Computed values

Calculations on the (100) facet of GaPSe4 in I-4 (9.0 Å film) with GGA-PBE yield a calculated band gap of 1.2 eV. With DFT-LDA, we obtain for the (110) surface of zinc-blende CuCl in F-43m (5.6 Å film) a calculated smallest direct gap of 1.709 eV. Measurements on bulk CuCl (F-43m) find a band gap of 3.4 eV. Calculations on the (100) facet of Co2NiSi6 in Immm (5.7 Å film) with GGA-PBE yield a work function of 4.9 eV. Calculations on Cu3O4 in Fd-3m with GGA-PBE yield a net moment of 0.3 μB per atom. Calculations on RuNiAl2 in P4/mmm with GGA-PBE yield a volume of 13 Å³ per atom. Calculations on a 2D form of TeSeO6 in C2 (1 layer) with r2SCAN+D3(BJ) yield an electron affinity of 6.4 eV. Calculations on the (001) facet of cubic PdSe2 (9.4 Å film) with GGA-PBE yield a work function of 4.9 eV. When PdSe2 (puckered pentagonal layered, Pbca) is measured, the work function is 4.88 eV (film, 20 layers, Kelvin probe force microscopy). Calculations on the (001) facet of Nb3N5 in Cmcm (15.5 Å film) with GGA-PBE yield an ionization potential of 4.7 eV.